DFT results

As₃Ga₄N (space group Pmm2) by GFN1-xTB (tight binding) -> volume 20.7 Å³ per atom
Sb₁₀Te₃ (space group R3̄m) by rev-vdW-DF2 -> volume 31.7 Å³ per atom; vs lab value: volume 30.84 Å³/atom (293 K, diffraction)